Computed values

SnO2 (P42/nmc), keeping the ZrO2 lattice by HSE03 -> theoretical minimum direct band gap 2.486 eV; vs experiment: unstrained SnO2 (rutile, P42/mnm): band gap 3.5 eV
V2O5 (P2/m), under 5 GPa pressure by SevenNet-l3i5 (machine-learned potential) -> enthalpy relative to the I4/mmm phase -150.3 meV/atom
TaZn2 (P63/mmc), -1% biaxial strain in the (0001) plane by PET-MAD-S 1.6 (machine-learned potential) -> strain energy 2.252 meV/atom, direction-averaged in-plane stress σip (positive for tension) -2.487 GPa
LiGaS2 (R3m) by mBJ -> me* 0.46 mₑ
B4 ZnO, uniaxial strain ε = +1% along [11-20] by Tersoff (force field) (remark: without LO-TO splitting) -> highest Γ-point phonon frequency 678 cm-1; vs experiment: unstrained ZnO (P63mc): highest zone-centre phonon 551.7 cm⁻¹ (single crystal, 10 K, inelastic neutron scattering)
PbSi3C3Sn (P3m1), biaxially strained by -1.6% in the (0001) plane by optB88-vdW (remark: doubtful: the k-mesh, or the interpolation on it, may be too coarse) -> average DOS within approximately ±0.2 eV of the Fermi level 0.187 states/eV per atom
Bi2CoAlO6 (Pmm2) by HSE06 (remark: not the ground state) -> theoretical energy gap 2.28 eV
CdMnPI (Cm), biaxially strained by -1% in the (001) plane by PBEsol -> theoretical energy gap 0.00 eV
Ag2InAlSe4 (Fmm2) by MACE-MPA-0 (machine-learned potential) -> ΔE relative to the I-4 configuration 24.97 meV/atom
ScBi2FeO6 (R3) by PBEsol (remark: not the ground state) -> unit-cell edge length a 5.641 Å, lattice constant c 14.07 Å, ρ 7.899 g/cc, mean distance to the closest neighbouring atom 2.055 Å, distance from bismuth to the closest atom in its first coordination shell 2.282 Å, maximum distance from Bi to its first-shell neighbors 2.492 Å
In2PAs (Pm), biaxially strained by +0.5% in the (001) plane by PBEsol -> unit-cell edge length a 7.364 Å, lattice constant b 4.252 Å, lattice constant c 10.34 Å, ρ 5.164 g/cc, mean distance to the closest neighbouring atom 2.579 Å, distance from indium to the closest atom in its first coordination shell 2.550 Å
CuPt-ordered Ga2PAs by PBE -> volume 22.2 A^3/atom